When Na$_2$Li$_2$Se$_3$S (space group P3m1) is calculated with DFT (PBE), the formation energy from the elements is -0.82 eV atom⁻¹.

We ran PBE+D3(BJ) on β-gallium(II) sulfide and found that its m$_e$* is 0.59 m₀.

When the (11-20) surface of BaCaGa4P4 (space group P-3m1) (7.9 Å film) is calculated with DFT (PBE), the ionization potential is 3.29 eV.

When Cu substituting for Ni in CoNiSi4 (space group P4/mmm) (1 in 4) is calculated with WC, the DOS near E$_F$ (about ±0.4 eV) is 0.195 states/eV per atom.

When the CoFe (11$\bar{2}$0) surface (space group R$\bar{3}$m) (5.0 Å thick film) is calculated with DFT (PBEsol), the magnetic moment is 2.24 μB/atom.

We ran optB88-vdW on Zr$_3$Cu$_2$Au$_2$Pb$_2$ (space group Amm2) (remark: doubtful: the cell and its end members may not have kept one structure) and found that its Zr$_3$Cu$_4$Pb$_2$–Zr$_3$Au$_4$Pb$_2$ mixing energy (P$\bar{6}$2m endmembers as reference) is 3.301 meV/atom.

When Zr substituting for Ta (site 1 of 2) in Ta4NbVC4 (space group C2/m) (25% Zr) is calculated with DFT-LDA, the DOS near E$_F$ (about ±0.4 eV) is 0.318 states/eV per atom.

When the ordered W$_{0.5}$Mo$_{0.5}$Si$_2$ (110) surface (space group Imma) (7.8 Å thick film) is calculated with DFT-LDA, the DOS near E$_F$ (about ±0.2 eV) is 0.446 states/eV per atom.

We ran HSE06 hybrid DFT on the (11-20) surface of TiSiC2 (space group P3m1) (9.7 Å film) and found that its calculated lowest direct bandgap is 1.752 eV.

We ran PBE+D3(BJ) on AlIn5P5As (space group P1) and found that its m$_e$* is 0.07 m₀.

We ran PET-OMat-S+D3(BJ) (machine-learned potential) on Sn$_3$S$_2$Se$_4$ (space group R3) and found that its single-crystal elastic constant C44 is 8.50 GPa and its Voigt-Reuss-Hill Poisson ratio ν$_{VRH}$ is 0.272.

We ran PET-OMat-S (machine-learned potential) on NiCuAl2 (space group P4/mmm) and found that its formation energy from the elements is -0.44 eV atom⁻¹.

When the Cd$_3$SeTe$_2$ (010) surface (space group Imm2) (20.2 Å thick film) is calculated with DFT (PBEsol), the ionization potential is 5.30 eV.

We ran DFT-LDA on a sheet of GeSb$_2$SeTe$_3$ (space group R3m) (number of layers: 1) (remark: doubtful) and found that its ionization potential is 5.25 eV.

We ran r2SCAN meta-GGA on a neutral S-on-Sn antisite (next to 1 S and 5 Se) in Sn4Se5S3 (space group Cm) (24-atom cell) and found that its mean radial displacement of the defect's first coordination shell (positive outward) is -0.051 Å and its maximum host-atom displacement is 0.164 Å.

When In$_\text{Si}$ (site 3 of 3) in Si$_5$C$_3$Ge$_2$ (space group I$\bar{4}$m2) (dopant: In, 10%) is calculated with r2SCAN meta-GGA, the lattice constant c is 25.46 Å, the mean dopant–neighbour distance over the 2 closest atoms is 2.237 Å and the ΔV/V (per-atom volumes) is 3.028 %.

We ran MACE-MPA-0+D3(BJ) (machine-learned potential) on Sn2S3Se (space group Cm) and found that its formation energy from the elements is -0.51 eV atom⁻¹.

When ordered Y$_5$Ge$_{1.5}$Si$_{1.5}$ (space group P$\bar{6}$2m) is calculated with DFT (PBE), the DOS near E$_F$ (about ±0.4 eV) is 0.645 states/eV per atom.

We ran rev-vdW-DF2 on Sb$_\text{Ge}$ in PbGe (space group F$\bar{4}$3m) (1 in every 16 substituted) and found that its DOS near E$_F$ (about ±0.4 eV) is 0.201 states/eV per atom.

We ran optB88-vdW on V$_\text{Te}^{×}$ in TaWS$_3$Te (space group P3m1) (24-atom supercell, referenced to the pure elements) (remark: doubtful: it includes the strain energy of another functional's geometry) and found that its formation energy is 1.48 eV.

When AgPbSn (space group Fmmm) is calculated with DFT (PBEsol), the length of lattice vector a is 5.698 Å, the b is 9.842 Å, the lattice constant c is 10.28 Å, the mass per unit volume is 10.00 g cm⁻³, the mean distance to the closest neighbouring atom is 2.971 Å and the shortest nearest-neighbor distance is 2.849 Å.

When the (110) surface of fluorite-type Al2Cu (space group Fm-3m) (8.2 Å film) is calculated with DFT (PBE), the E$_{vac}$ − E$_F$ is 4.51 eV.

Measurements on NiTe2 (P-3m1) find a volume of 22.94 Å³/atom (diffraction). When 1T-nickel ditelluride is calculated with SevenNet-0 (machine-learned potential), the cell volume per atom is 23.2 A^3/atom.

When Ru$_\text{Fe}$ (next to 4 Fe, 2 Ni, 2 Pd and 4 Pt) in Fe$_3$PtPdNi (space group Amm2) (1 in every 18 substituted) is calculated with DFT (PBEsol), the length of lattice vector a is 3.707 Å, the b is 3.698 Å, the lattice constant c is 11.00 Å, the mean dopant–neighbour distance over the 12 closest atoms is 2.633 Å and the ΔV/V (per-atom volumes) is 0.551 %.

In experiments on SiO2 (amorphous), the ionisation energy is 9.4 eV. When the silica (110) surface (space group C222$_1$) (13.0 Å thick film) is calculated with PBE0@PBE, the ionization potential is 8.09 eV.

We ran DFT (PBE) on the ordered Ga$_{0.5}$Al$_{0.5}$Sb (010) surface (space group Cm) (8.4 Å thick film) and found that its E$_{vac}$ − E$_F$ is 4.49 eV.

We ran DFT (PBEsol) on VSiC$_2$ (space group R3m) and found that its length of lattice vector a is 3.085 Å, its lattice constant c is 15.76 Å, its mass per unit volume is 3.952 g cm⁻³, its mean distance to the closest neighbouring atom is 1.901 Å and its shortest nearest-neighbor distance is 1.871 Å.

We ran Stillinger-Weber (force field) on Zn2Cd3SSe2Te2 (space group Cm) and found that its cell volume per atom is 27.2 A^3/atom.

When the α-tungsten disilicide (001) surface (3.9 Å thick film) is calculated with rev-vdW-DF2, the surface energy γ is 2.57 J m-2.

When the NiCu$_5$ (010) surface (space group C2/m) (7.2 Å thick film) is calculated with DFT (PBE), the DOS near E$_F$ (about ±0.2 eV) is 0.438 states/eV per atom.

When V$_\text{N}^{×}$ (site 1 of 4) in alpha-silicon nitride (28-atom host supercell, N-rich regime) is calculated with PBEsol+D3 (remark: doubtful: it includes the strain energy of another functional's geometry), the formation energy is 6.07 eV.

We ran DFT (PBEsol) on a neutral Sn vacancy in SnSiO4 (space group Pc) (24-atom cell) (remark: doubtful: the cell isn't fully relaxed) and found that its net spin magnetisation per cell is 2 μ_B and its highest spin moment of any atom is 0.450 μ_B.